DFT results

| compound | space group | case | theory | theoretical energy gap [eV] | experimental value |
|---|---|---|---|---|---|
| orthorhombic tridymite (silicon(IV) oxide) | C2221 | sheared by +5.4% between the [001] and [100] axes | GLLB-SC | 10.0 | unstrained SiO2 (phase not stated): band gap 9.0 eV (indirect) |
| C10H8Cl2AgI2N2 | P-1 | (001) in-plane biaxial strain of -3.6%, no out-of-plane cell relaxation | r2SCAN+D3(BJ)-ATM | 0.0 | - |
| PdS2 | Pnnm | - | HSEsol | 0.0 | PdS2 (Pbca): band gap 0.7 eV |
| ScRh2PtB | P4/mmm | - | GGA-PBEsol | 0.0 | - |
| NbW7 | P4/mmm | under an applied pressure of 4 GPa | HISS+SOC | 0.0 | - |
| PtSi2O4 | P21/c | -3% [100] uniaxial strain | MS0 | 1.2 | - |
| Ca3MoO6 | C2/m | - | HSE06 | 3.8 | - |
| mercuric cyanamide | P21/c | under biaxial strain of -1.5% in the (001) plane | DD-r2SCANH | 3.6 | - |